[PBE+D3(BJ)] zinc blende aluminum antimonide: V/N = 29.0 Å3/atom; vs measured: volume 28.86 Å³/atom (diffraction)
[DFT (PBEsol)] PdAuBi8 in C222: heat of formation = -0.05 eV atom⁻¹
[vdW-DF-cx] TlLuPI, free-standing 2D crystal, parallel bilayer, Tl-on-Lu stacking: computed min. direct gap = 1.836 eV
[RPBE] PtSSe, free-standing 2D crystal, bilayer, 180° twist, S on top of Pt (remark: doubtful): electron affinity χ = 3.99 eV
[DFT (PBE)] zirconium hafnium tantalum germanide Zr2HfTaGe4 in Pmmm, (1+1) SL: average distance between Hf and its 4 nearest neighbours = 2.764 Å
[PET-MAD-S 1.6 (machine-learned potential)] ordered Hf0.25Zr0.25Ti0.5Ge in Pmm2, (1+1) SL: bulk modulus = 113 GPa
[PET-OMAD-S (machine-learned potential)] lithium silver antimonide Li2AgSb in F-43m: V/N = 17.6 Å3/atom; vs measured: volume 17.83 Å³/atom (diffraction)
[PBE+D3(BJ)] gallium(II) sulfide, free-standing 2D crystal, two monolayers stacked with a 180° twist, sulfur above sulfur: computed band-gap energy = 2.24 eV
[DFT (PBEsol)] ordered RbAu3PI0.5Br0.5 in P3m1, (2+2) SL (remark: doubtful): average distance between I and its 3 nearest neighbours = 2.815 Å
[DFT (PBEsol)] VZrSiGe in Pmm2: a-axis lattice constant = 3.488 Å, unit-cell parameter b = 3.928 Å, c-axis lattice parameter = 4.654 Å, crystal density = 6.324 g/cm^3, average nearest-neighbor distance ⟨d_NN⟩ = 2.640 Å, average distance between Zr and its 10 nearest neighbours = 2.812 Å
[rev-vdW-DF2] CrPI, free-standing 2D crystal: heat of formation = 0.12 eV atom⁻¹
[HSE06@PBE] SbAsSSeI2 in P2_1, (2+2) SL: computed band-gap energy = 1.95 eV
[DFT (PBE)] cubic barium chloride: crystal density = 3.434 g/cm^3, average nearest-neighbor distance ⟨d_NN⟩ = 3.198 Å, a-axis lattice constant = 7.385 Å, average distance between Ba and its 8 nearest neighbours = 3.198 Å; vs measured: a = 7.34 Å (fluorite); BaCl2 (Pnma): density 3.8 g/cm³ (specific gravity)
[LAK] ordered Hf0.25Zr0.25Ti0.5Si in Pm, (1+1) SL (remark: doubtful: it includes the strain energy of another functional's geometry): heat of formation = -0.75 eV atom⁻¹
[PET-OMAD-S+D3(BJ) (machine-learned potential)] SnSSe, sheet, two layers, turned 180°, S over S: bilayer E_bind per unit area = 0.504 J/m^2
[SevenNet-l3i5+D3(BJ) (machine-learned potential)] BiSbSeTe2, free-standing 2D crystal, bilayer, 180° twist, Te on top of Sb: bilayer E_bind per unit area = 0.378 J/m^2
[PBEsol+D3(BJ)] Sb2SeTe2, sheet, two layers, parallel, Te over Se (remark: doubtful): electron affinity χ = 4.81 eV
[DFT (PBE)] Hf2SO in P-6m2: heat of formation = -1.79 eV atom⁻¹
[HSE06 hybrid DFT] indium monotelluride, free-standing 2D crystal, parallel-stacked bilayer with Te in the hollow position: computed min. direct gap = 1.637 eV
[PBEsol+D3] indium monosulfide, free-standing 2D crystal, bilayer, 180° twist, S above a hollow site: electron affinity χ = 4.99 eV
[DFT-LDA] boron antimonide, free-standing 2D crystal, bilayer, 180° twist, Sb above a hollow site: bilayer E_bind per unit area = 1.134 J/m^2
[r2SCAN meta-GGA] HfSnO4 in P21/c: a-axis lattice constant = 5.777 Å, unit-cell parameter b = 4.790 Å, c-axis lattice parameter = 5.762 Å, crystal density = 8.128 g/cm^3, average nearest-neighbor distance ⟨d_NN⟩ = 2.064 Å, lattice parameter β (conventional cell) = 112.2 °
[DFT-LDA] Ge2SbScSe5, free-standing 2D crystal: heat of formation = -0.62 eV atom⁻¹
[HSE06@PBE] gallium(II) telluride, free-standing 2D crystal, bilayer, 180° twist, Te above a hollow site: electron affinity χ = 3.69 eV